Simulation summary

* w-AlN, (10-10) facet, slab thickness = 10.7 Å: HSE06@PBE ionisation energy 6.53 eV; vs expt.: AlN (P63mc): ionisation energy = 9.5 eV (air-exposed epitaxial film, unchanged after sputter and anneal, synchrotron ARUPS)
* SiP2 [Pbam], sheet, 3 layers: vdW-DF2 ionisation energy 5.24 eV
* InGaSe2 [R3m], sheet, 3 layers: DFT-PBEsol (remark: doubtful) ionisation energy 5.67 eV
* hexagonal-diamond Ge [#194], (11-20) facet, d_slab = 12.2 Å, hydrogen termination: SCAN ionisation energy 4.52 eV
* orthorhombic GeSi5 [#44], (010) facet, d_slab = 5.8 Å, hydrogen termination: DFT-PBEsol ionisation energy 4.71 eV
* orthorhombic Ga2AlAs3 (gallium aluminum arsenide) [#44], (100) facet, slab thickness = 4.0 Å: PBE+D3(BJ) ionisation energy 5.27 eV
* orthorhombic ordered Ge0.5Si0.5O2 [#20], (110) facet, slab thickness = 5.0 Å: PW91 ionisation energy 8.25 eV
* ScInO3 [R-3], (0001) surface, 19.2 Å film: DFT (LDA) ionisation energy 6.58 eV
* wurtzite BN, (11-20) facet, slab thickness = 5.1 Å: DFT-PBE ionisation energy 6.56 eV
* 3R-MoS2, two-dimensional (2D) nanosheet, 2 monolayers: r2SCAN+rVV10 (remark: doubtful) ionisation energy 5.72 eV; vs expt.: MoS2 (2H monolayer, P63/mmc): ionisation energy = 6.02 eV (monolayer, UPS)
* orthorhombic perovskite SrHfO3 [#62], (001) facet, slab thickness = 11.5 Å: DFT-PBEsol ionisation energy 5.84 eV
* 2H-PbI2, two-dimensional (2D) nanosheet, 1L: r2SCAN+rVV10 ionisation energy 6.62 eV
* ZrNF [P21/c], (001) surface, 5.3 Å film: HSE06@PBE ionisation energy 3.58 eV
* Sc2CSe [R3m], (11-20) surface, 7.6 Å film: DFT (r2SCAN) ionisation energy 3.95 eV
* KI [Pm-3m], (110) surface, 15.4 Å film: PBE+D4 ionisation energy 5.03 eV; vs expt.: KI (Fm-3m): ionisation energy = 7.19 eV (photoelectric threshold)
* alpha-Ga2O3 [#167], (0001) facet, slab thickness = 6.8 Å: PBE+D3(BJ) ionisation energy 7.39 eV
* rhombohedral CdI2 (cadmium iodide) [#160], two-dimensional (2D) nanosheet, 2 monolayers: HSE06+D3(BJ) ionisation energy 6.93 eV
* orthorhombic SiO2 [#33], (010) facet, slab thickness = 10.7 Å: DFT-PBE ionisation energy 8.06 eV; vs expt.: SiO2 (amorphous): ionisation energy = 9.4 eV
* tetragonal Sr2TiSnO6 (strontium titanium tin oxide) [#87], (100) facet, slab thickness = 5.6 Å: DFT-PBE ionisation energy 5.50 eV
* tetragonal In3As2Sb [#119], (100) facet, slab thickness = 6.6 Å: hybrid DFT (HSE06) ionisation energy 5.06 eV
* rutile TiO2, (100) facet, slab thickness = 4.6 Å: DFT-PBE ionisation energy 7.99 eV; vs expt.: TiO2 (P42/mnm): ionisation energy = 7.36 eV (single crystal, (001) face, photoelectron spectroscopy)
* rock-salt MgSe [Fm-3m], (110) surface, 11.7 Å film: LAK ionisation energy 5.33 eV
* rhombohedral BaPbH6 (barium lead hydride) [#166], (11-20) facet, slab thickness = 7.2 Å: PBE+D3(BJ) ionisation energy 4.78 eV
* SnPtSe4 [C2/m], sheet, 2 layers: DFT-PBE ionisation energy 5.35 eV
* trigonal In3PSb2 [#156], (11-20) facet, slab thickness = 6.7 Å: DFT-PBEsol ionisation energy 4.82 eV
* Sc4SeTe5, sheet: DFT (LDA) ionisation energy 5.55 eV
* monoclinic ordered Ge0.25Si0.75 [#12], (100) facet, d_slab = 6.3 Å, hydrogen termination: DFT-PBEsol ionisation energy 4.80 eV
* monoclinic Cu2GeSe3 [#9], (010) facet, slab thickness = 11.8 Å: DFT (LDA) ionisation energy 4.98 eV
* orthorhombic ordered GaP0.8As0.2 [#44], (100) facet, slab thickness = 3.9 Å: PW91 ionisation energy 5.59 eV
* rhombohedral CdSnSeTe [#160], (11-20) facet, slab thickness = 6.4 Å: DFT (LDA) ionisation energy 5.06 eV
* tetragonal ordered Sr0.5Ca0.5TiO3 [#121], (100) facet, slab thickness = 5.4 Å: DFT (r2SCAN) ionisation energy 5.80 eV
* vacancy-ordered double perovskite Cs2PtBr6, (110) facet, slab thickness = 7.5 Å: HSE06@PBE ionisation energy 7.21 eV